First-principles data

We ran LAK on Si2GeSn (space group P-3m1, #164) and found that its theoretical max. energy gap near EF is 0.449 eV and its theoretical gap between the highest occupied and lowest unoccupied levels is 0.449 eV.
When Cs3CdCl5 (space group I4/mcm, #140) is calculated with HLE16, the theoretical max. energy gap near EF is 4.626 eV and the theoretical gap between the highest occupied and lowest unoccupied levels is 4.626 eV.
When the point defect Cd_In in K2InBiBr6 (space group R3, #146) (1 in 4) is calculated with optB88-vdW, the theoretical max. energy gap near EF is 0.588 eV and the theoretical gap between the highest occupied and lowest unoccupied levels is 0.000 eV.
We ran HSE06 on In3BAs2Sb2 (space group P1, #1) and found that its theoretical max. energy gap near EF is 0.216 eV and its theoretical gap between the highest occupied and lowest unoccupied levels is 0.216 eV.
When Cd3SnTe4 (space group I-42m, #121) is calculated with vdW-DF2, the theoretical max. energy gap near EF is 0.692 eV and the theoretical gap between the highest occupied and lowest unoccupied levels is 0.692 eV.
When Li substituting for Zn in PbZn3S4 (space group P-43m) (1 in 12) is calculated with HSE06, the theoretical max. energy gap near EF is 1.695 eV and the theoretical gap between the highest occupied and lowest unoccupied levels is 0.000 eV.
When Sb substituting for Ru in NaBa3Ru2O9 (space group P63/mmc) (1 in 4) is calculated with SOGGA11-X (remark: not the ground state; doubtful), the theoretical max. energy gap near EF is 1.577 eV and the theoretical gap between the highest occupied and lowest unoccupied levels is 1.577 eV.
When the point defect Sc_Hf (8-fold site) in Hf3GeO8 (space group I-42m, #121) (1 in 12) is calculated with HSE12s, the theoretical max. energy gap near EF is 6.344 eV, the theoretical gap between the highest occupied and lowest unoccupied levels is 0.000 eV, the total magnetization of the cell is 1 μB and the largest on-site spin moment is 0.134 μB.
When the point defect V_I⁰ (site 1 of 2) in NaYIn2I6 (space group R3, #146) (30-atom cell) is calculated with optB88-vdW, the theoretical max. energy gap near EF is 1.504 eV and the theoretical gap between the highest occupied and lowest unoccupied levels is 0.318 eV.
We ran optPBE-vdW on Zn2SeTe (space group P1) and found that its theoretical max. energy gap near EF is 1.000 eV and its theoretical gap between the highest occupied and lowest unoccupied levels is 1.000 eV. Experimentally, ZnSe0.5Te0.5 (alloy, F-43m) has a band gap of 2.12 eV.
When cubic STO is calculated with DSH, the theoretical max. energy gap near EF is 4.148 eV and the theoretical gap between the highest occupied and lowest unoccupied levels is 4.148 eV. When SrTiO3 (Pm-3m) is measured, the band gap is 3.18 eV (cubic perovskite).
We ran HSE06 on the point defect V_K⁰ in K2Ag2ZrTe4 (space group C2, #5) (36-atom cell) and found that its theoretical max. energy gap near EF is 1.942 eV and its theoretical gap between the highest occupied and lowest unoccupied levels is 0.000 eV.
When lanthanum indate (space group P63/mmc, #194) is calculated with r2SCAN, the theoretical max. energy gap near EF is 2.724 eV and the theoretical gap between the highest occupied and lowest unoccupied levels is 2.724 eV.
We ran LDA+U on the point defect Cl_F in SrMnF6 (space group R-3m, #166) (1 in 24) and found that its theoretical max. energy gap near EF is 1.717 eV and its theoretical gap between the highest occupied and lowest unoccupied levels is 1.717 eV.
We ran SCAN on a neutral Fe vacancy in marcasite FeS2 (space group Pnnm) (24-atom cell) and found that its theoretical max. energy gap near EF is 0.912 eV and its theoretical gap between the highest occupied and lowest unoccupied levels is 0.000 eV.
We ran r2SCAN+D3(BJ) on a vanadium substitutional on Ti in K2HTiF7 (space group P21/m, #11) (1 in 4) (remark: doubtful: it relaxed to a cell whose proportions differ from the given one's by over 8%) and found that its theoretical max. energy gap near EF is 3.226 eV and its theoretical gap between the highest occupied and lowest unoccupied levels is 0.971 eV.
When TiCoPtAl (space group R3m, #160) is calculated with HISS, the theoretical max. energy gap near EF is 0.620 eV, the theoretical gap between the highest occupied and lowest unoccupied levels is 0.620 eV and the largest on-site spin moment is 1.866 μB.
When the point defect Ta_Ti in HfTi2Pt4Sb4 (space group I-42m, #121) (1 in 8) is calculated with PBEsol (remark: doubtful), the theoretical max. energy gap near EF is 0.819 eV.
We ran HSE06 on In4AsSb3 (space group I-42m, #121) and found that its theoretical max. energy gap near EF is 0.207 eV and its theoretical gap between the highest occupied and lowest unoccupied levels is 0.207 eV.
We ran HSE06 on rubidium hexatitanate (space group C2/m, #12) and found that its theoretical max. energy gap near EF is 4.359 eV and its theoretical gap between the highest occupied and lowest unoccupied levels is 4.359 eV.
When the point defect H_i⁰ in Zn4Se3Te (space group Pmm2, #25) (32-atom cell) is calculated with r2SCAN+rVV10+SOC, the theoretical max. energy gap near EF is 1.463 eV and the theoretical gap between the highest occupied and lowest unoccupied levels is 0.000 eV.
We ran r2SCAN on Sr2HgP2 (space group Cmc21, #36) and found that its theoretical max. energy gap near EF is 0.708 eV and its theoretical gap between the highest occupied and lowest unoccupied levels is 0.708 eV.
When the point defect As_Te in CaGeTe2 (space group R-3m, #166) (1 in 14) is calculated with r2SCAN+rVV10+SOC, the theoretical max. energy gap near EF is 1.555 eV and the theoretical gap between the highest occupied and lowest unoccupied levels is 0.000 eV.
When the point defect P_i⁰ in KNa2P (space group Pmmn, #59) (32-atom cell) is calculated with PBEsol0, the theoretical max. energy gap near EF is 1.303 eV, the theoretical gap between the highest occupied and lowest unoccupied levels is 1.303 eV, the total magnetization of the cell is 1 μB and the largest on-site spin moment is 0.209 μB.
We ran r2SCAN on Cs2KIrF6 (space group Fm-3m) and found that its theoretical max. energy gap near EF is 3.068 eV and its theoretical gap between the highest occupied and lowest unoccupied levels is 3.068 eV.
We ran PBEsol on Sb substituting for Se in HgAl2SeTe3 (space group P1) (1 in 5) (remark: doubtful) and found that its theoretical max. energy gap near EF is 0.808 eV.
We ran r2SCAN on the point defect Hf_Sr (9-fold site) in Ruddlesden–Popper Sr3Ti2O7 (space group I4/mmm, #139) (16.7% Hf) (remark: doubtful: the moment doesn't fit the electron count, so bands are partly filled on this k-mesh) and found that its theoretical max. energy gap near EF is 2.808 eV and its theoretical gap between the highest occupied and lowest unoccupied levels is 0.000 eV. Experimentally, undoped Sr3Ti2O7 (I4/mmm) has a band gap of 3.14 eV (powder, UV-visible diffuse reflectance).
When Ba4Nb2O9 (space group P63/m, #176) is calculated with N12-SX, the theoretical max. energy gap near EF is 5.285 eV and the theoretical gap between the highest occupied and lowest unoccupied levels is 5.285 eV.
When Fe substituting for In in InSiTe3 (space group P-31m) (1 in 6) is calculated with B1WC (remark: doubtful: the run may have ended in a false, metastable or unconverged electronic or spin state), the theoretical max. energy gap near EF is 0.823 eV, the theoretical gap between the highest occupied and lowest unoccupied levels is 0.823 eV, the total magnetization of the cell is 1 μB and the largest on-site spin moment is 2.294 μB.
We ran r2SCAN on the point defect H_i⁰ in HfGe3O8 (space group C2/m, #12) (36-atom cell) and found that its theoretical max. energy gap near EF is 2.914 eV and its theoretical gap between the highest occupied and lowest unoccupied levels is 0.000 eV.
When the point defect I_Se in MgCd5S5Se (space group P3m1, #156) (1 in 4) is calculated with vdW-DF2, the theoretical max. energy gap near EF is 1.187 eV and the theoretical gap between the highest occupied and lowest unoccupied levels is 0.000 eV.
When the point defect Na_Ba in BaScCuTe3 (space group Cmcm, #63) (1 in 6) is calculated with HSE06, the theoretical max. energy gap near EF is 0.875 eV and the theoretical gap between the highest occupied and lowest unoccupied levels is 0.000 eV.